1. zinc vanadium nitride (Zn2VN3) [Cmc21], Vac_V: r2SCAN with HSE06 band edges ZPL (h⁺ capture at q = +2) 1.39 eV, Franck–Condon shift for hole capture at charge +2 0.61 eV, mean phonon energy E_ph for capture of a hole by the +2 charge state 83 meV, HR factor S, lower limit (h⁺ capture, charge state +2) 7.3, classical barrier ΔE_b for non-radiative hole capture in the +2 charge state 0.25 eV, PL peak position for radiative hole capture by the +2 charge state 0.78 eV
2. MgHgZn2S4 [I-42m], S vacancy: HSE06 (2+/0) thermodynamic transition level above the valence band edge 1.22 eV, (2+/0) thermodynamic transition level below the conduction band edge 1.46 eV
3. LaFeSi [P4/nmm], (001) surface, ending in La over Si: r2SCAN workfunction 2.1 eV; vs expt.: LaFeSi (P4/nmm): work function = 3.2 eV (powder)
4. calcium tungsten oxide (CaWO4) [I41/amd], (101) surface, outermost layer Ca, subsurface 2 O: r2SCAN surface energy 0.5 J/m^2
5. Bi2O2S [Pnnm], V_S: HSE06 (remark: further charges may be stable) (2+/+) thermodynamic transition level above the valence band edge 1.58 eV, (2+/+) thermodynamic transition level below the conduction band edge 0.00 eV, (+/0) thermodynamic transition level above the valence band edge 1.58 eV, donor ionization energy (+/0) 0.00 eV
6. diamond cubic Si [Fd-3m], As_Si: r2SCAN with HSE06 band edges (remark: further charges may be stable) (+/0) thermodynamic transition level above the valence band edge 1.12 eV, donor ionization energy (+/0) 0.03 eV; vs expt.: Si (Fd-3m): defect level below the conduction band = 53.7 meV (for As, donor, substitutional); Si (diamond, Fd-3m): defect level below the conduction band = 0.054 eV (for As, donor)
7. Nb-Au compound Nb3Au2 [I4/mmm], (101) surface, outermost layer a half layer of Nb, subsurface Au, Nb and Nb: r2SCAN outward relaxation of surface Nb atoms relative to the slab center -0.26 angstrom
8. ThSe2Br2 [C2/m]: r2SCAN+rVV10 electron affinity (EA) of a single layer 3.90 eV, overall nucleus-to-nucleus thickness of the 2D sheet 4.46 angstrom, bulk interlayer spacing 6.65 angstrom, minimum interlayer atom–atom distance 3.54 angstrom